[HSE06] Pd₅AuSb in P4/mmm: D(E) averaged from about 0.2 eV below to about 0.2 eV above E_F = 0.334 states/eV per atom
[LDA] half-Heusler YNiSb, ε_biax = +0.8% in the (001) plane (remark: doubtful: the gap is so narrow that the bands may be inverted): reciprocal of the direction-averaged inverse hole effective mass = 0.270 m₀
[LDA] Pt₂CuAl in Cmmm: E_form = -0.68 eV atom⁻¹
[SevenNet-l3i5 (machine-learned potential)] Hf₂Zr₃N₄ in P3̄m1, ε_biax = -1.5% in the (0001) plane: volume = 13.2 Å^3/atom
[r2SCAN] SrPbCu4O6 in C2/m, -4.5% uniaxial strain along [100]: lattice parameter a = 7.489 angstrom, lattice constant b = 7.203 angstrom, lattice constant c = 6.211 angstrom, calculated density = 6.710 g/cm³, average nearest-neighbor distance = 2.007 angstrom, distance from strontium to the closest atom in its first coordination shell = 2.598 angstrom
[r2SCAN] In₆AlAs₇ in R3m: calculated density = 5.320 g/cm³, average nearest-neighbor distance = 2.600 angstrom, lattice parameter a = 4.276 angstrom, lattice constant c = 73.36 angstrom, ⟨d⟩ from the As site to its 4 NNs = 2.620 angstrom
[TASK] Si₂H₇NS in Cc, ε_biax = +0.75% in the (001) plane (remark: doubtful): reciprocal of the direction-averaged inverse hole effective mass = 1.948 m₀
[PBEsol] rutile VO₂, +2.25% [110]/[001] shear strain: D(E) averaged from about 0.2 eV below to about 0.2 eV above E_F = 0.505 states/eV per atom, spin polarization near E_F = 83.04 %, largest local spin magnetic moment μ_spin = 0.799 μB, strain energy per atom = 2.057 meV per atom, shear component of the stress tensor = 3.027 GPa
[r2SCAN] In₈Sb₂AsP₃ in Pm: volume = 24.4 Å^3/atom
[mBJ] Mg₂Ta₂O₇ in C2/m, -0.5% uniaxial deformation along [100]: calculated energy gap = 5.21 eV
[PBEsol] LaY3Ag2 in P4/mmm: D(E) averaged from about 0.2 eV below to about 0.2 eV above E_F = 1.149 states/eV per atom
[SCAN] YNi₂P₂ in P4/nmm: calculated energy gap = 0.00 eV
[r2SCAN] InS in Pnnm, +0.5% uniaxial deformation along [001]: volume = 24.9 Å^3/atom [experimental value: unstrained InS (Pnnm): volume = 23.29 Å³/atom (diffraction)]
[LDA] MgCN₂ in C2/m (remark: doubtful): CBM effective mass = 0.88 m₀
[optB88-vdW] PdPt3Se8 in R-3, +2.4% biaxial strain in the (0001) plane: calculated energy gap = 0.00 eV
[PET-OMat-S (machine-learned potential)] FeIn₅ in I4/mcm: E_form = 0.11 eV atom⁻¹